MnFe₄Ni₁₅ (P4/mmm) was studied in MEAM (force field) (remark: without LO-TO splitting), where its ω_max(Γ) equals 307 cm-1.
Within GGA-PBEsol, BaHfSb2O8 (P-3m1) (remark: without LO-TO splitting) is found to have an ω_max(Γ) of 926 cm-1.
Within PET-OMAD-S (machine-learned potential), Sc5RhAg4 (P4/mmm) (remark: without LO-TO splitting) is found to have an ω_max(Γ) of 253 cm-1.
Within GGA-PBEsol, Zn₅Sc₃ (Cmmm) (remark: without LO-TO splitting) is found to have an ω_max(Γ) of 254 cm-1.
Within GGA-PBEsol, ordered MnSi₀.₅Ge₀.₅ (P2₁) (remark: without LO-TO splitting) is found to have an ω_max(Γ) of 451 cm-1.
Within SevenNet-0 (machine-learned potential), Ba₂GaAgO₄ (P4/mmm) (remark: without LO-TO splitting) is found to have an ω_max(Γ) of 520 cm-1.
Within GGA-PBEsol, WCoNiCu (Pmmm) (remark: without LO-TO splitting) is found to have an ω_max(Γ) of 259 cm-1.
ordered MoS₀.₅Se₁.₅ (P3m1) ((0001) biaxial strain, ε = -3%) was studied in GFN1-xTB (tight binding) (remark: doubtful: it relaxed to a cell whose proportions differ from the given one's by over 8%; without LO-TO splitting), where its ω_max(Γ) equals 372 cm-1.
CdZn4O5 (I4/mmm) was studied in MACE-MPA-0 (machine-learned potential) (remark: without LO-TO splitting), where its ω_max(Γ) equals 494 cm-1.
Within EAM (force field), Fe2NiPd (P4/mmm) (remark: without LO-TO splitting) is found to have an ω_max(Γ) of 257 cm-1.
Mg₂SnS₄ (I-42m) was studied in SG4 (remark: without LO-TO splitting), where its ω_max(Γ) equals 352 cm-1. Experimentally, Mg2SnS4 (Pnma) has a highest zone-centre phonon of 400 cm⁻¹ (Raman).
Cr₄Zn₂CO (P-3m1) was studied in GGA-PBEsol (remark: not the ground state; doubtful; without LO-TO splitting), where its ω_max(Γ) equals 740 cm-1.
Within EAM (force field), Co₃Ni₂ (P-3m1) (remark: without LO-TO splitting) is found to have an ω_max(Γ) of 317 cm-1.
Fe₂CoPd₃ (P2/m) was studied in PET-OMat-S (machine-learned potential) (remark: without LO-TO splitting), where its ω_max(Γ) equals 238 cm-1.
Within MACE-MPA-0 (machine-learned potential), MgCdY6In4 (P4/mmm) (remark: without LO-TO splitting) is found to have an ω_max(Γ) of 215 cm-1.
An atomically thin sheet of AlSe (aluminum monoselenide) (biaxial strain ε∥ = +1%) was studied in MACE-MPA-0 (machine-learned potential) (remark: without LO-TO splitting), where its ω_max(Γ) equals 417 cm-1.
Within PET-MAD-S 1.6 (machine-learned potential), Mg2PbHg2Te5 (R3m) (remark: without LO-TO splitting) is found to have an ω_max(Γ) of 263 cm-1.
Within MACE-MPA-0 (machine-learned potential), FePt2Co6 (C2/m) (remark: without LO-TO splitting) is found to have an ω_max(Γ) of 220 cm-1.
Within GGA-PBEsol, MgCdSeTe (R3m) (-1% biaxial strain in the (10-10) plane) (remark: without LO-TO splitting) is found to have an ω_max(Γ) of 250 cm-1.
Within GGA-PBEsol, Cu₃IrCd₈ (Pm-3m) (remark: without LO-TO splitting) is found to have an ω_max(Γ) of 179 cm-1.
Within PET-OMat-S (machine-learned potential), Ba2CoAu (R3m) (remark: without LO-TO splitting) is found to have an ω_max(Γ) of 151 cm-1.
Hg₃Zn₄S₃Te₄ (R3m) was studied in Stillinger-Weber (force field) (remark: without LO-TO splitting), where its ω_max(Γ) equals 429 cm-1.
Within PET-OMAD-S+D3(BJ) (machine-learned potential), Cd₆HgS₇ (R3m) (remark: without LO-TO splitting) is found to have an ω_max(Γ) of 306 cm-1.
BaPbHgO₂Br₂ (Cm) was studied in GGA-PBEsol (remark: without LO-TO splitting), where its ω_max(Γ) equals 560 cm-1.
Within GGA-PBEsol, Ag₃Ga₂ (C2/m) (remark: without LO-TO splitting) is found to have an ω_max(Γ) of 241 cm-1.
Within GGA-PBEsol, AmO₂ (americium dioxide) (Fm-3m) ((001) biaxial strain, ε = +0.75%) (remark: without LO-TO splitting) is found to have an ω_max(Γ) of 442 cm-1.
MgZn4SSe4 (R3m) was studied in MACE-MPA-0 (machine-learned potential) (remark: without LO-TO splitting), where its ω_max(Γ) equals 319 cm-1.
Within GGA-PBEsol, Mn₃FePb₂F₁₂ (C2) (remark: without LO-TO splitting) is found to have an ω_max(Γ) of 411 cm-1.
Within GGA-PBEsol, MgHg2Zn2Se5 (R3m) (remark: without LO-TO splitting) is found to have an ω_max(Γ) of 300 cm-1.
Within MACE-MPA-0 (machine-learned potential), La₂CoRu₂Ni (C2/m) (remark: without LO-TO splitting) is found to have an ω_max(Γ) of 190 cm-1.
Within HSE, TiTaGe₂Si₂ (F222) (remark: without LO-TO splitting) is found to have an ω_max(Γ) of 374 cm-1.
VTaS4 (P2/c) was studied in r²SCAN (remark: without LO-TO splitting), where its ω_max(Γ) equals 428 cm-1.